{"compound": "MgHg₂ZnTe₄", "space_group": "R3m", "method": "HSE", "calculated energy band gap [eV]": 0.80}
{"compound": "Ru3PtAl4", "space_group": "Pmmm", "method": "GGA-PBEsol", "N(E) within ~0.2 eV of EF [states/eV per atom]": 0.551, "VRH shear modulus G [GPa]": 114.6, "Young's modulus E in the Hill approximation [GPa]": 292.5, "Poisson's ratio (Voigt–Reuss–Hill average)": 0.277, "speed of sound (longitudinal, polycrystalline) [km s⁻¹]": 6.273, "S-wave velocity of the polycrystalline material [km s⁻¹]": 3.486}
{"compound": "C₅Cl₂BrI₂N", "space_group": "P2₁/c", "method": "HSE06+D3(BJ)", "lowest optical-branch frequency at the BZ center (negative for an imaginary mode) [1/cm]": 14.68}
{"compound": "C9H10N2", "space_group": "P21", "method": "r2SCAN+D3(BJ)", "volume per atom [Å^3/atom]": 8.9, "experimental value": "volume = 9.33 Å³/atom (153 K, diffraction)"}
{"compound": "V₃Al", "space_group": "Cmcm", "method": "HSEsol", "N(E) within ~0.2 eV of EF [states/eV per atom]": 0.259, "ΔE (vs. P63/mmc phase) [meV per atom]": -112.1}
{"compound": "CoNb₂Si₂", "space_group": "C2/m", "method": "r²SCAN", "ρ [g cm⁻³]": 7.100, "mean distance to the closest neighbouring atom [Å]": 2.375, "unit cell dimension a [Å]": 9.678, "unit cell dimension b [Å]": 3.658, "unit cell dimension c [Å]": 9.085, "lattice parameter β (conventional cell) [deg]": 118.9}
{"compound": "YNaPb2S4", "space_group": "P2/m", "method": "HSE", "avg. NN distance at the Pb site (6 neighbors) [Å]": 2.978}
{"compound": "CaTiAs2O8", "space_group": "P-3", "method": "GGA-PBEsol", "ρ [g cm⁻³]": 3.755, "mean distance to the closest neighbouring atom [Å]": 1.783, "unit cell dimension a [Å]": 5.376, "unit cell dimension c [Å]": 6.463, "avg. NN distance at the Ca site (12 neighbors) [Å]": 2.808}
{"compound": "Ce₂FeGe₄", "space_group": "Amm2", "system": "uniaxial ε_[100] = +2%, ε⊥ = 0", "method": "GGA-PBEsol", "magnetic moment [μ_B/atom]": 0.13}
{"compound": "Ti₁₅In₆Bi₂As", "space_group": "Fmmm", "method": "GGA-PBEsol", "calculated energy band gap [eV]": 0.00}
{"compound": "TiCuB", "space_group": "R3m", "method": "AM05", "remark": "doubtful: it includes the strain energy of another functional's geometry", "formation energy per atom [eV per atom]": -0.44}
{"compound": "In₄Al₃Sb₂As₅", "space_group": "R3m", "system": "-1.6% equibiaxial strain in (101̄0)", "method": "r²SCAN", "calculated energy band gap [eV]": 0.00}
{"compound": "Pb₃Mg₂S₅", "space_group": "I4/mmm", "method": "HSE", "formation energy per atom [eV per atom]": -0.88}
{"compound": "S", "space_group": "P3221", "system": "at 1 GPa", "method": "OFR2", "harmonic mean of the directional hole effective masses [m₀]": 1.606}
{"compound": "CuO", "space_group": "P3₂21", "method": "rev-vdW-DF2", "N(E) within ~0.4 eV of EF [states/eV per atom]": 0.716}
{"compound": "ZrPd₅Ga", "space_group": "P4/mmm", "system": "uniaxial ε_[001] = +2%, ε⊥ = 0", "method": "HSE", "calculated energy band gap [eV]": 0.00}
{"compound": "MgCrMn2B4", "space_group": "Pmmm", "method": "rVV10", "calculated energy band gap [eV]": 0.00}
{"compound": "Au4AgSn", "space_group": "Cmmm", "method": "GGA-PBEsol", "formation energy per atom [eV per atom]": -0.06}
{"compound": "PdPbF6", "space_group": "R-3m", "method": "HSE", "calculated direct band gap [eV]": 4.030}
{"compound": "TaRh₅", "space_group": "Cmmm", "system": "(010) biaxial strain, ε∥ = +1%, ε⊥ = 0", "method": "HSE", "calculated energy band gap [eV]": 0.00}
{"compound": "Zr6GeSb2", "space_group": "P-62m", "system": "P-62m order with 42% unlike pairs", "method": "r²SCAN", "ρ [g cm⁻³]": 7.225, "mean distance to the closest neighbouring atom [Å]": 2.877, "unit cell dimension a [Å]": 7.571, "unit cell dimension c [Å]": 7.996}
{"compound": "Rb₂ScRuO₆", "space_group": "Fm3̄m", "system": "keeping the K₂ScRuO₆ lattice", "method": "PBEsol+DMFT", "largest lasting magnetic moment of any d shell in the paramagnetic regime [μB]": 0.354, "instantaneous d-shell moment (maximum over sites) [μB]": 1.728, "m*/m_band": 1.181}
{"compound": "Fe₅Ni₃", "space_group": "I4/mmm", "method": "BLYP", "remark": "doubtful: it includes the strain energy of another functional's geometry", "formation energy per atom [eV per atom]": 0.06}
{"compound": "NaAlSiSe₄", "space_group": "I4̄", "method": "SevenNet-0 (machine-learned potential)", "second-order elastic constant C44 [GPa]": 14.36, "Poisson's ratio (Voigt–Reuss–Hill average)": 0.305, "speed of sound (longitudinal, polycrystalline) [km s⁻¹]": 3.275, "S-wave velocity of the polycrystalline material [km s⁻¹]": 1.734, "θD from the mean sound velocity [K]": 192.4}